Computed values

Crystal  Symmetry  System  experimental value  Theory  Result
PaOF2  P6_3/mmc  -  -  DFT (r2SCAN)  V/N 12.6 Å³ per atom
MgBe2H6  F222  -  -  r2SCANh  magnetic moment 0.00 μB per atom
monoclinic PbGeO3  -  -  volume 15.95 Å³/atom (diffraction)  DFT (r2SCAN)  V/N 16.3 Å³ per atom
Mn3Fe3Si2  Im-3m  -  -  DFT (PBE)  V/N 11.5 Å³ per atom
CrO2Cl2  P2_1  -  -  DFT (PBE)  V/N 29.9 Å³ per atom
MoP  I4_1md  -  MoP (hexagonal, P-6m2): density 7.34 g/cm³ (298 K)  DFT (r2SCAN)  density ρ 7.29 g/cm3; E_hull (compound itself excluded from the hull) 46 meV atom⁻¹; cohesive energy 5.17 eV atom⁻¹; electronic DOS g(E_F) 0.59 per eV per atom
TlAg2C3N3  P1  -  -  a learned potential, on a structure that the potential relaxed and DFT didn't  MLIP-relaxed volume (no DFT relaxation) 18.74 Å³ per atom; MLIP formation energy (MLIP-relaxed structure, no DFT relaxation) 0.439 eV atom⁻¹; MLIP energy above competing phases (MLIP-relaxed structure, no DFT relaxation) 454 meV atom⁻¹
CaB6  Pm-3m  no spin  CaB6 (Pm-3m): volume 10.21 Å³/atom (diffraction)  DFT (r2SCAN)  V/N 10.1 Å³ per atom
FeNbV2O8  Imm2  -  -  r2SCAN+U  V/N 10.6 Å³ per atom
BaHgO2  P6_3/mmc  -  -  HSEsol  calculated E_g 3.92 eV
rock-salt CaTe  Fm-3m  -  formation enthalpy -65 kcal/mol (NaCl type, 298 K)  hybrid DFT (HSE06)  formation enthalpy -1.85 eV atom⁻¹
LiLa2Al3  P6_3/mmc  -  -  DFT (r2SCAN)  V/N 22.8 Å³ per atom